ScGe₂InTe₅ (P3m1); rev-vdW-DF2; volume 29.0 Å³/atom
4H-stannic sulfide (P6₃mc); PBE+D3(BJ); bulk modulus 35 GPa [expt.: SnS2 (P-3m1): bulk modulus = 27.9 GPa]
GaIn₂P₃ (P3m1), biaxially strained by +1.5% in the (0001) plane, cell otherwise fixed; GFN1-xTB (tight binding); energy relative to the unstrained cell 5.365 meV/atom; mean in-plane stress, positive in tension 2.225 GPa
Zn2SnSiO6 (R3); DFT-PBEsol; formation energy -1.91 eV/atom
ilmenite FeTiO₃, +3% biaxial strain parallel to (0001); DFT-PBE; density of states within about 0.2 eV of the Fermi level 0.386 states/eV per atom; spin polarisation near the Fermi level -100 %; largest spin moment on one atom 3.549 μB; energy relative to the unstrained cell 17.98 meV/atom; mean in-plane stress, positive in tension 9.347 GPa [expt.: unstrained FeTiO3 (ilmenite, R-3): ordered moment = 4 μB (for Fe)]
TiZrHf₂Si₄ (Pm), +3% biaxial strain parallel to (001); DFT-PBEsol; volume 16.9 Å³/atom
ordered Al₀.₇₅Ga₀.₂₅As (P-43m); GFN1-xTB (tight binding); volume 22.2 Å³/atom
LiSbTe₂ (P-3m1), -1% uniaxial deformation along [0001]; DFT-PBEsol (remark: without LO-TO splitting); highest zone-center phonon 256 cm-1
Al₆AgCo₃Ni₂ (P-3m1); SCAN; calculated band gap 0.00 eV
ZrW₂TiSi₄ (Pmm2); PET-MAD-S 1.6 (machine-learned potential) (remark: doubtful: it relaxed to a cell whose proportions differ from the given one's by over 8%); volume 16.1 Å³/atom
LiPdGa2 (Fm-3m), at 10 GPa; PET-OMat-S (machine-learned potential); volume 13.4 Å³/atom [expt.: LiPdGa2 (Fm-3m) at ambient pressure: volume = 13.87 Å³/atom (diffraction)]
tetragonal Zr₂Cu; DFT (LDA) (remark: without LO-TO splitting); highest zone-center phonon 220 cm-1
Zn₃HgS₂Se₂ (P3m1); DFT-PBE; density 5.490 g/cm³; mean distance to the nearest neighbour 2.442 Å; lattice constant a 4.019 Å; lattice constant c 13.38 Å; mean distance from the Hg site to its 4 nearest neighbours 2.616 Å
AlMoTi₂ (Fm-3m); EAM (force field); lowest optical phonon at the zone centre (negative if imaginary) 193.7 cm⁻¹
Ni₃CdO₄ (Pm-3m), +0.5% uniaxial deformation along [111]; DFT-PBE; density of states within about 0.2 eV of the Fermi level 0.222 states/eV per atom
Ge5Si7 (P3m1), -0.5% biaxial strain in the (10-10) plane; Tersoff (force field); volume 20.9 Å³/atom
ordered InSe₀.₇₅S₀.₂₅ (P3m1); PET-OMAD-S+D3(BJ) (machine-learned potential); shear modulus (Hill average) 18.49 GPa; Young's modulus (Hill average) 47.61 GPa; elastic constant C11 72.28 GPa; elastic constant C12 29.63 GPa; elastic constant C13 20.40 GPa; elastic constant C33 55.55 GPa
Cu₃Ba₃SiGe₂ (R32); SevenNet-0 (machine-learned potential); bulk modulus 41 GPa
SbAgSn2Al2 (P-6m2), at 6 GPa; DFT (LDA) (remark: doubtful); density of states within about 0.2 eV of the Fermi level 0.335 states/eV per atom
ordered Hf₀.₅Zr₀.₅C (R-3m), biaxially strained by +2.4% in the (11-20) plane, cell otherwise fixed; WC; density of states within about 0.2 eV of the Fermi level 0.152 states/eV per atom; mean Fermi velocity 5.947 10⁵ m/s
SnSiGe2 (R3m), +0.8% uniaxial strain along [0001]; DFT-PBE; lattice constant a 4.167 Å; lattice constant c 20.70 Å; density 4.675 g/cm³; mean distance to the nearest neighbour 2.496 Å; shortest distance from Ge to its first shell of neighbours 2.424 Å; longest distance from Ge to its first shell of neighbours 2.702 Å
WMo₂Se₉ (P-3m1); DFT (r2SCAN); formation energy 0.16 eV/atom
Mg₂Sb (I4/mmm); vdW-DF2; density of states within about 0.2 eV of the Fermi level 0.312 states/eV per atom
MnCdSeTe (R3m), -1% uniaxial deformation along [0001]; DFT-PBEsol (remark: not the ground state); calculated band gap 0.35 eV